DFT results

crystal & space group & case & functional & result & measured \\
\hline
HfCoAs & Pnma & - & DFT-r2SCAN & modulus of rigidity (G) 101 GPa; elastic modulus 258 GPa & - \\
Ba$_2$BiInSe$_5$ & Cmc2$_1$ & - & r2SCAN+rVV10 & incompressibility 41 GPa & - \\
FeRh$_4$Ge$_2$ & R$\bar{3}$m & - & DFT-r2SCAN & cell volume per atom 14.4 Å^3/atom & - \\
BaPb$_2$Cl$_6$ & P$\bar{3}$1m & - & r2SCAN+rVV10 & incompressibility 24 GPa & - \\
MgSb$_2$Te$_4$ & R$\bar{3}$m & - & DFT-r2SCAN & high-frequency dielectric constant ε$_∞$ (r2SCAN) 19.85 & - \\
CaGeN$_2$ & I$\bar{4}$2d & - & DFT-r2SCAN & density ρ 4.45 g/cc; formation energy with respect to competing phases 7 meV/atom; E$_{coh}$ 4.68 eV atom⁻¹ & - \\
HfSnO4 & Cmmm & - & the RPA on the rivals' mixture (on r2SCAN's orbitals) & E$_{RPA}$(compound) − E$_{RPA}$(competing phases) 25 meV/atom & - \\
SnAs3 & R-3m & - & DFT-r2SCAN & magnetization M 0.00 μB per atom & - \\
Ti$_2$VPd & P4$_2$/mmc & - & DFT-r2SCAN & density ρ 6.85 g/cc; formation energy with respect to competing phases 66 meV/atom; E$_{coh}$ 4.82 eV atom⁻¹; total density of states (TDOS) at E$_F$ 1.09 per eV per atom & - \\
Ag$_{16}$Cu$_8$PtP$_7$Se$_{32}$ & P1 & - & DFT-r2SCAN & magnetization M 0.00 μB per atom & - \\
CaB$_2$C$_6$ & P6/mmm & - & DFT-r2SCAN & cell volume per atom 11.4 Å^3/atom & - \\
Pd$_{13}$Ga$_5$ & C2/m & - & DFT-r2SCAN & formation energy from the elements -0.56 eV atom⁻¹ & - \\
α-Ti & - & (0001) slab & r2SCAN+rVV10 & workfunction 4.62 eV & work function 4.45 eV (hcp, (0001) face) \\
Zr2GeAsTe2 & P-4m2 & - & r2SCAN+rVV10 & total density of states (TDOS) at E$_F$ 0.249 per eV per atom & - \\
Li3Sb & Fm-3m & - & DFT-r2SCAN & cell volume per atom 17.5 Å^3/atom & volume 17.64 Å³/atom (diffraction) \\
CaZn$_2$As$_2$ & P$\bar{3}$m1 & - & r2SCAN+rVV10 & cell volume per atom 20.5 Å^3/atom & volume 21.03 Å³/atom (diffraction) \\